- V2O11S2 [C2]: r2SCAN+rVV10 average volume per atom 11.8 Å³/atom; vs expt.: V2O11S2 (P21/c): volume 13.47 Å³/atom (diffraction)
- PtTe [P42/mmc]: r2SCAN+rVV10 average volume per atom 26.1 Å³/atom; vs expt.: PtTe (P63/mmc): volume 19.93 Å³/atom (diffraction)
- indium monoselenide (InSe) [Pnnm]: r2SCAN+rVV10 average volume per atom 26.3 Å³/atom
- Cr7ThTiSn8As7O48 [C2]: r2SCAN+U average volume per atom 10.7 Å³/atom
- CdZn3Se4 [P-43m]: r2SCAN+rVV10 average volume per atom 23.8 Å³/atom
- RuCoYCaSi2 [P-4m2]: DFT-r2SCAN average volume per atom 18.6 Å³/atom
- CuZn14InS16 [I-42m]: r2SCANh average volume per atom 19.8 Å³/atom
- NbTi17Ba5CsSb24 [Fmm2]: r2SCAN+rVV10 average volume per atom 24.8 Å³/atom
- Mg3Sc [Pm-3m]: DFT-r2SCAN average volume per atom 22.8 Å³/atom
- Ni3Si2 [Pnma]: DFT-PBEsol average volume per atom 11.5 Å³/atom
- ordered CuTe0.5S1.5 [Cc]: r2SCAN+rVV10 average volume per atom 19.8 Å³/atom
- K2Ir3Sb3 [P63/mcm]: r2SCAN+rVV10 average volume per atom 30.7 Å³/atom
- V2NiO4 [Imma]: DFT-r2SCAN average volume per atom 10.3 Å³/atom
- Pd3RhCsTe2 [Amm2]: DFT-r2SCAN average volume per atom 24.8 Å³/atom
- ordered In1.5Ga0.5O3 [Pnma]: DFT-r2SCAN average volume per atom 12.4 Å³/atom
- TaSi4N7 [P63mc]: DFT-r2SCAN average volume per atom 11.3 Å³/atom
- Cd2PbS3 [Pmn21]: r2SCAN+rVV10 average volume per atom 26.2 Å³/atom
- B3As2P [Imm2]: HSE06+D3 average volume per atom 12.5 Å³/atom
- CoWSi [Ama2]: DFT-r2SCAN average volume per atom 12.0 Å³/atom
- Ta2TbSmNd4N8 [C2/m]: DFT-r2SCAN average volume per atom 14.4 Å³/atom
- Mn15SrTeS15 [Cm]: DFT-HSE06 average volume per atom 18.7 Å³/atom
- FeAs2O4 [P42/mbc]: r2SCAN+U+rVV10 average volume per atom 14.3 Å³/atom
- Hf5As4 [P-3m1]: DFT-r2SCAN average volume per atom 20.4 Å³/atom
- Al8Sr2C7 [R-3m]: DFT-r2SCAN average volume per atom 13.0 Å³/atom